First-principles data

According to PBEsol, a sheet of AuPS2 (remark: doubtful) has a VBM depth below vacuum of 4.7 eV.
According to HSE06, the (11-20) facet of RbNbCl6 in R-3, no. 148 (14.1-Å-thick slab) has a VBM depth below vacuum of 8.4 eV.
At the HISS level, the (100) facet of SrTeO4 in Pbcn, no. 60 (8.4-Å-thick slab) shows a VBM depth below vacuum of 8.3 eV.
According to r2SCAN, Te substituting for Br (next to 2 Lu) in a sheet of LuScS2Br2 (1 in 12) (remark: doubtful) has a VBM depth below vacuum of 6.5 eV.
According to r2SCAN, the (110) facet of NbCoGe in F-43m, no. 216 (18.0-Å-thick slab) has a VBM depth below vacuum of 4.3 eV.
At the r2SCAN level, the (101) surface of CdSe in P42/mnm (11.2 Å film) shows a VBM depth below vacuum of 6.0 eV. Experiment gives CdSe (P63mc) an ionisation energy of 6.65 eV.
According to PBEsol+D3(BJ), the (11-20) facet of CdInSbS in R3m, no. 160 (8.8-Å-thick slab) has a VBM depth below vacuum of 5.1 eV.
According to PBEsol, the (010) surface of InGaSe3 in Cc (6.0 Å film) has a VBM depth below vacuum of 5.8 eV.
At the rMS-RPBEl level, the (010) facet of Ge2Sb2SeTe4 in Cm, no. 8 (11.8-Å-thick slab) shows a VBM depth below vacuum of 4.6 eV.
According to HSE12s, a sheet of HfTiS2Se2 has a VBM depth below vacuum of 6.2 eV.
According to r2SCAN, a (001)-cut slab of BiAlO3 (thickness ≈ 10 Å, indices referred to the ordered cell) has a VBM depth below vacuum of 6.0 eV.
At the LDA level, the (101) facet of ordered PbS0.5Se0.5 in P4/nmm, no. 129 (12.3-Å-thick slab) shows a VBM depth below vacuum of 4.8 eV.
At the MS1 level, a (11-20)-cut slab of K2CuCoH6 (thickness ≈ 11 Å, indices referred to the ordered cell) shows a VBM depth below vacuum of 2.9 eV.
At the LDA level, the (110) facet of RbTlS in C2/m, no. 12 (4.2-Å-thick slab) shows a VBM depth below vacuum of 3.8 eV.
At the HSE06 level, the (110) facet of Cs2KIrF6 in Fm-3m, no. 225 (6.4-Å-thick slab) shows a VBM depth below vacuum of 4.8 eV.
At the PBEsol level, the (110) facet of Cs2MnCl6 in Fm-3m, no. 225 (14.3-Å-thick slab) shows a VBM depth below vacuum of 6.8 eV.
At the PBEsol level, the (110) facet of ordered Ba0.25Sr0.75S in P4/mmm, no. 123 (9.1-Å-thick slab) shows a VBM depth below vacuum of 4.3 eV.
At the HSE06+D3(BJ) level, a nanosheet of VSn2S5Se in Cm, no. 8 (2-layer stack) (remark: doubtful) shows a VBM depth below vacuum of 6.7 eV.
According to HSE06, the (100) facet of Rb2CrCl4 in I4/mmm, no. 139 (5.0-Å-thick slab) has a VBM depth below vacuum of 5.5 eV.
At the PBEsol level, the (11-20) facet of KHS in R3m, no. 160 (9.8-Å-thick slab) (remark: doubtful: this method may have relaxed the cell to another structure than the given one) shows a VBM depth below vacuum of 4.8 eV.
According to optB88-vdW, a nanosheet of SnPt2Se6 in P-31m, no. 162 (2-layer stack) has a VBM depth below vacuum of 5.8 eV.
According to r2SCAN+D3(BJ), a sheet of TiCl2 in C2/m (1 layer) has a VBM depth below vacuum of 4.8 eV.
According to rev-vdW-DF2, the (11-20) surface of In3GaAs4 in P3m1 (6.3 Å film) has a VBM depth below vacuum of 5.3 eV.
At the PBEsol level, the (11-20) facet of ordered Cd0.25Zn0.75Se0.5Te0.5 in P3m1, no. 156 (4.2-Å-thick slab) shows a VBM depth below vacuum of 5.8 eV.
According to HISS, the (100) surface of Ga5NAs4 in Imm2 (3.8 Å film) (remark: doubtful: this k-mesh is coarse for a metal) has a VBM depth below vacuum of 6.3 eV.
According to optB88-vdW, the (100) facet of ZrS2 in P21/m, no. 11 (9.6-Å-thick slab) has a VBM depth below vacuum of 6.2 eV. In the lab, ZrS2 (P-3m1) shows an ionisation energy of 6.9 eV (single crystal, (001) face, photoemission threshold).
According to optPBE-vdW, a nanosheet of AgGaP2Se6 in P-31c, no. 163 (number of layers: 1) has a VBM depth below vacuum of 5.7 eV.
According to MVS, a nanosheet of SbBO3 in P-1, no. 2 (4-layer stack) has a VBM depth below vacuum of 6.2 eV.
At the r2SCAN level, the (11-20) facet of KCaBiI6 in P312, no. 149 (3.9-Å-thick slab) shows a VBM depth below vacuum of 6.3 eV.
According to PBEsol, the (001) facet of monoclinic FeAsO4 (11.0-Å-thick slab) (remark: not the ground state) has a VBM depth below vacuum of 6.0 eV.
According to sX-LDA, a nanosheet of ordered Sn0.6Ge0.4S0.4Se1.6 in Cm, no. 8 (2-layer stack) (remark: doubtful) has a VBM depth below vacuum of 6.5 eV.
At the r2SCAN level, the (010) facet of Ba3WO6 in C2/m, no. 12 (12.1-Å-thick slab) shows a VBM depth below vacuum of 4.8 eV.